Benchmark for Rb2SnI6 (Fm-3m)

Lattice constant a: calculated: DFT-PBEsol 11.46 Å; DFT-PBE 11.88 Å; DFT-r2SCAN 11.7 Å | experiment: 11.6 Å (K2PtCl6 type)
Volume: calculated: BLYP 52.3 Å³/atom; DFT-PBEsol 41.84 Å³/atom; SevenNet-l3i5+D3(BJ) (machine-learned potential) 41.81 Å³/atom; PET-OMat-S (machine-learned potential) 46.85 Å³/atom; MACE-MPA-0 (machine-learned potential) 46.26 Å³/atom; HSEsol 42.36 Å³/atom; PBE+D3 45.51 Å³/atom; DFT-r2SCAN 44.51 Å³/atom; r2SCAN+rVV10 42.3 Å³/atom; SevenNet-l3i5 (machine-learned potential) 46.64 Å³/atom; DFT-PBE 46.53 Å³/atom; DFT (LDA) 38.03 Å³/atom; SevenNet-0 (machine-learned potential) 45.42 Å³/atom; PBEsol+D3(BJ) 37.9 Å³/atom | experiment: 43.36 Å³/atom (diffraction)